According to rVV10, β-vanadium(V) oxide ((001) biaxial strain, ε = +1.2%) has a mean atomic volume of 12 Å3/atom. When unstrained V2O5 (Pmmn) is measured, the volume is 12.80 Å³/atom (292 K, diffraction).

At the r2SCAN level, Sr2STe (space group P4/nmm) shows an average high-frequency dielectric constant of 4.826 and an isotropically averaged refractive index n(λ → ∞) of 2.197.

According to M06-2X, CuAuAl2S4 (space group I-4) has a calculated smallest direct gap of 5.350 eV.

According to SevenNet-l3i5 (machine-learned potential), Na2Ga2SeTe3 (space group C2) has a lowest q = 0 optical phonon frequency ν_opt (minus sign if imaginary) of 31.62 cm⁻¹.

According to PBEsol, Rh2PtNiAl4 (space group R-3m) (strained +3% in shear between [1-100] and [0001]) has a calculated energy gap of 0.0 eV.

According to PET-OMat-S (machine-learned potential), GaAl2Bi3 (space group Imm2) has a lowest q = 0 optical phonon frequency ν_opt (minus sign if imaginary) of 37.56 cm⁻¹, a mean κ_lat (T = 300 K) of 12.17 W/m·K and an isotopically pure lattice thermal conductivity κ_pure at 300 K, averaged over x, y and z of 12.19 W/m·K.

At the PBEsol level, Al2B4N5Sb (space group R3) shows an ε(0) of 11.

According to BEEF-vdW, TaWS2Te2 (space group P3m1) has a calculated energy gap of 0.0 eV.

According to r2SCAN, NbRu2Ga (space group Fm-3m) (using the VRu2Ga cell parameters) (remark: without LO-TO splitting) has a highest phonon wavenumber at q = 0 (without LO–TO splitting) of 280 cm⁻¹.

According to r2SCAN, Cd2Hg3STe4 (space group Cm) (-0.8% uniaxial strain along [010]) has a mean atomic volume of 33 Å3/atom.

According to HSE06, HgZn3Se2Te2 (space group R3m) has a mean atomic volume of 28 Å3/atom.

According to TM, Bi2Sb2S3Se3 (space group R3m) (remark: doubtful: it includes the strain energy of another functional's geometry) has a formation energy per atom of -0.3 eV atom⁻¹.

According to TPSS, CsIrS2 (space group R-3m) has a mean Fermi speed of 2.626 10⁵ m/s.

At the PBEsol level, Sc4Ga3N7 (space group R-3m) shows a lowest q = 0 optical phonon frequency ν_opt (minus sign if imaginary) of 77.24 cm⁻¹.

At the HSE06 level, ZnNi (space group R-3m) shows a calculated energy gap of 0.0 eV.

At the PBEsol level, TiRu2RhAl2 (space group Cmmm) shows a mean atomic volume of 13 Å3/atom.

At the GW (G0W0@r²SCAN) level, LiAlS2 (lithium aluminum disulfide) (space group I-42d) shows a calculated smallest direct gap of 5.390 eV.

According to HISS, CuPSe (space group Pmn21) has a near-Fermi-level density of states (DOS, window half-width ≈ 0.2 eV) of 0.266 states/eV per atom.

At the r²SCAN+D3(BJ) level, HfZr3Br8 (space group R3m) shows a lowest q = 0 optical phonon frequency ν_opt (minus sign if imaginary) of 95.13 cm⁻¹.

According to r2SCAN, RbIn2BiI6 (space group R3) has a lowest q = 0 optical phonon frequency ν_opt (minus sign if imaginary) of 22.43 cm⁻¹.

According to PET-OMat-S (machine-learned potential), CaZrBi2 (space group R-3m) has a lowest q = 0 optical phonon frequency ν_opt (minus sign if imaginary) of 83.73 cm⁻¹.

At the PBEsol level, InAl (space group P-1) (on the lattice of InSn) shows a near-Fermi-level density of states (DOS, window half-width ≈ 0.2 eV) of 0.479 states/eV per atom, a mean Fermi speed of 12.97 10⁵ m/s, a Drude ħω_p (rms average over x, y and z) of 10.01 eV and a direction-averaged ρλ of 7.321 10⁻¹⁶ Ω m².

At the SevenNet-0 (machine-learned potential) level, Al5P3NSb (space group R3m) shows a lowest q = 0 optical phonon frequency ν_opt (minus sign if imaginary) of 43.05 cm⁻¹.

At the HSE06 level, Ti4Zn (space group I4/mmm) ((100) biaxial strain, ε = -2.4%) shows a calculated energy gap of 0.0 eV.

At the HSE06 level, AgIn2PSe2 (space group I-4m2) (+1% biaxial strain in the (001) plane) shows a mean atomic volume of 28 Å3/atom.

At the r2SCAN level, HfHgCu4 (space group F-43m) shows a formation energy per atom of -0.1 eV atom⁻¹.

According to PBEsol, YZr2N3 (space group I4/mmm) ((001) biaxial strain, ε = -0.5%) has a near-Fermi-level density of states (DOS, window half-width ≈ 0.2 eV) of 0.262 states/eV per atom, a strain energy Es of 1.118 meV per atom and an average in-plane stress (σxx + σyy)/2 (tensile > 0) of -2.861 GPa.

According to HSE12+SOC, Cs2ZrCl6 (cesium hexachlorozirconate) (space group P-3m1) (remark: without LO-TO splitting) has a highest phonon wavenumber at q = 0 (without LO–TO splitting) of 323 cm⁻¹.

At the HSE06 level, Ce2N2Se (space group P-3m1) shows a mean atomic volume of 18 Å3/atom.

At the HSE06 level, pyrite-type SiN2 (ε = +1.5% along [110], all other strain components zero) shows a calculated energy gap of 6.6 eV.

At the r2SCAN level, SrMg2TeO6 (space group R-3) (under 7.5 GPa pressure) (remark: without LO-TO splitting) shows a highest phonon wavenumber at q = 0 (without LO–TO splitting) of 795 cm⁻¹.

At the LDA level, RbYTe2 (space group P63/mmc) shows a mean atomic volume of 34 Å3/atom.